According to r2SCAN, LTO La2CuO4 (-1.5% uniaxial strain along [010]) has a cell length a of 5.333 Å, a length of lattice vector b of 12.93 Å, a cell parameter along the c axis of 5.509 Å, a density of 7.090 g cm⁻³, a mean nearest-neighbour distance of 2.141 Å and a smallest first-neighbour distance of oxygen of 1.921 Å. Experimentally, La2CuO4 (distorted K2NiF4 type, Cmce) has a = 3.807, c = 13.17 Å (pseudo-tetragonal cell, on the paper's own axes). Experimentally, unstrained La2CuO4 (Cmce) has a density of 7.03 g/cm³ (single crystal, annealed in N2).

According to SevenNet-l3i5 (machine-learned potential), CaScAl4 (space group Pmma) has an average volume per atom of 19.8 A^3/atom.

According to r2SCAN+D3(BJ), C4H4O2 (space group P-1) (at 1 GPa) has an average volume per atom of 9.1 A^3/atom. As measured, C4H4O2 (P-1) at ambient pressure has a volume of 10.66 Å³/atom (190 K, diffraction).

According to HSEsol, RuGe (space group P6/mmm) has a density of states N(E) averaged over approximately EF ± 0.2 eV of 0.731 states/eV per atom.

According to r2SCAN, Bi2RuFeO6 (space group P4/mmm) has a ΔEf of -1.08 eV atom⁻¹.

At the mBEEF level, NiCu5Sn2 (space group Pmm2) (on the lattice of AgCu5Sn2) shows a density of states N(E) averaged over approximately EF ± 0.2 eV of 0.380 states/eV per atom.

According to PET-OMAD-S (machine-learned potential), InAu2Sb (space group P4/mmm) has an elastic constant C11 of 91.90 GPa, an elastic constant C12 of 92.33 GPa, an elastic constant C13 of 47.00 GPa, an elastic constant C33 of 154.8 GPa and an elastic constant C44 of -1.71 GPa.

At the PET-OMat-S+D3(BJ) (machine-learned potential) level, Ga5N2P2As (space group C222_1) shows a longitudinal wave velocity of the polycrystalline aggregate of 5.861 km s⁻¹, a shear sound speed (polycrystalline) of 3.297 km s⁻¹ and a θD^el of 427.2 K.

At the PBEsol level, PdAuSn4 (space group P4/mmm) shows a lowest optical phonon frequency at Γ (imaginary shown as negative) of 48.95 1/cm.

According to PET-OMat-S (machine-learned potential), PtMnPb2O6 (space group R-3) has an average volume per atom of 13.2 A^3/atom.

At the LDA level, PtNiAl2 (space group P4/mmm) shows a density of states N(E) averaged over approximately EF ± 0.2 eV of 0.382 states/eV per atom, a mean Fermi speed of 7.562 10⁵ m/s, a Hill-averaged shear modulus GH of 58.69 GPa, a Hill-averaged Young's modulus of 160.8 GPa and a ν (Hill average) of 0.370.

At the TM level, NiAgPd2In2 (space group P3m1) shows a density of states N(E) averaged over approximately EF ± 0.2 eV of 0.452 states/eV per atom.

According to AM05, Ca3SnNb2O9 (space group P-3m1) has a density of states N(E) averaged over approximately EF ± 0.4 eV of 0.261 states/eV per atom.

According to RPA@r2SCAN, MgIrNiGa (space group F-43m) (remark: doubtful: it includes the strain energy of another functional's geometry) has a ΔEf of -0.42 eV atom⁻¹.

According to EAM (force field), FePd8 (space group I4/mmm) has an average volume per atom of 14.4 A^3/atom.

At the PBEsol level, PbMoF6 (space group P312) (+3% uniaxial strain along [0001], other dimensions held) shows a largest on-site spin moment of 1.644 Bohr magnetons, an E_strained − E_unstrained of 2.005 meV atom⁻¹ and a longitudinal stress in uniaxial tension (+) or compression (−) of 1.813 GPa.